First-principles data

We ran DFT (PBEsol) on tetragonal Zr3GeO8 in I-42m, no. 121 and found that its incompressibility is 215 GPa.
When Ni4GeSi3 in R3 is calculated with PET-OMat-S (machine-learned potential), the incompressibility is 163 GPa.
We ran DFT (PBE) on trigonal CdZn2S3 in P3m1, no. 156 and found that its incompressibility is 62 GPa.
When cubic YTiO3 in Pm-3m, no. 221 is calculated with MACE-MPA-0 (machine-learned potential), the incompressibility is 214 GPa. As measured, YTiO3 (orthorhombic perovskite (GdFeO3 type), Pnma) has a bulk modulus of 163 GPa (295 K, synchrotron powder XRD in diamond-anvil cell).
We ran DFT (PBEsol) on zinc-blende cadmium(II) selenide and found that its incompressibility is 52 GPa. In the lab, CdSe (wurtzite, P63mc) shows a bulk modulus of 53 GPa.
When orthorhombic W2VSi6 in Fmmm, no. 69 is calculated with SevenNet-0 (machine-learned potential), the incompressibility is 219 GPa.
When anatase (titanium(IV) oxide) is calculated with PET-OMAD-S (machine-learned potential), the incompressibility is 191 GPa. Experimentally, TiO2 (I41/amd) has a bulk modulus of 183 GPa (anatase).
We ran PET-OMAD-S (machine-learned potential) on cubic AgPdAl2 in Fm-3m, no. 225 and found that its incompressibility is 128 GPa.
When cubic SnC7 in P-43m, no. 215 is calculated with DFT (PBEsol), the incompressibility is 284 GPa.
When Li3VS4 in P-43m is calculated with PET-OMat-S (machine-learned potential), the incompressibility is 12 GPa.
When cubic K3SbO3 in I-43m, no. 217 is calculated with SevenNet-l3i5 (machine-learned potential), the incompressibility is 23 GPa.
We ran PET-OMAD-S (machine-learned potential) on monoclinic Cu6SbAsS8 in Pm, no. 6 and found that its incompressibility is 79 GPa.
We ran MACE-MPA-0 (machine-learned potential) on orthorhombic TiWSi4 in F222, no. 22 and found that its incompressibility is 215 GPa.
We ran DFT (PBEsol) on BiAlO3 in R3c (at 5 GPa) and found that its incompressibility is 167 GPa.
When trigonal SnBi2Sb2Te7 in P-3m1, no. 164 is calculated with PET-OMat-S+D3(BJ) (machine-learned potential), the incompressibility is 35 GPa.
We ran r2SCAN+rVV10 on brucite H2MgO2 in P-3m1, no. 164 and found that its incompressibility is 61 GPa. In the lab, it shows a bulk modulus of 42 GPa (quasi-hydrostatic compression).
We ran PET-OMat-S (machine-learned potential) on HfV3O8 in Pmmm and found that its incompressibility is 220 GPa.
We ran SevenNet-0 (machine-learned potential) on tetragonal ordered Sc0.5In0.5N in P4/mmm, no. 123 (at 6 GPa) and found that its incompressibility is 206 GPa.
We ran SevenNet-l3i5 (machine-learned potential) on monoclinic AlB5P6 in Cm, no. 8 and found that its incompressibility is 166 GPa.
When cubic germanium(II) selenide is calculated with DFT (PBEsol), the incompressibility is 66 GPa. In the lab, GeSe (Pnma) shows a bulk modulus of 37.9 GPa.
When cubic yttrium(III) nitride (YN) in Fm-3m, no. 225 (on the lattice of InN) is calculated with PET-OMat-S (machine-learned potential), the incompressibility is 244 GPa.
We ran MACE-MPA-0+D3(BJ) (machine-learned potential) on C5SiN8 in R-3m and found that its incompressibility is 306 GPa.
We ran EAM (force field) on rhombohedral CoAl3 in R-3m, no. 166 (remark: doubtful: it relaxed to a cell whose proportions differ from the given one's by over 8%) and found that its incompressibility is 86 GPa.
We ran r2SCAN meta-GGA on NaLaSn2O6 in Fm-3m (at 12 GPa) and found that its incompressibility is 229 GPa.
When monoclinic Bi2CTe in Cm, no. 8 is calculated with SevenNet-l3i5 (machine-learned potential), the incompressibility is 49 GPa.
We ran r2SCAN+D3(BJ) on antifluorite Mg2Sn in Fm-3m and found that its incompressibility is 48 GPa. Experimentally, it has a bulk modulus of 41.66 GPa (298 K, adiabatic).
When trigonal B3AsSb2 in P3m1, no. 156 is calculated with PET-OMAD-S (machine-learned potential), the incompressibility is 113 GPa.
We ran MACE-MPA-0 (machine-learned potential) on NbCrN2 in P4/mmm and found that its incompressibility is 227 GPa.
When fcc copper is calculated with DFT (PBEsol) (remark: doubtful), the incompressibility is 164 GPa. When it is measured, the bulk modulus is 140 GPa (fcc).
We ran PET-MAD-S 1.6+D3(BJ) (machine-learned potential) on InGa3Se4 in P3m1 and found that its incompressibility is 32 GPa.
We ran r2SCAN meta-GGA on Al2PAs in Pmn21 and found that its incompressibility is 84 GPa.
We ran PET-MAD-S 1.6 (machine-learned potential) on trigonal Pb3S2Se in P-3m1, no. 164 and found that its incompressibility is 53 GPa.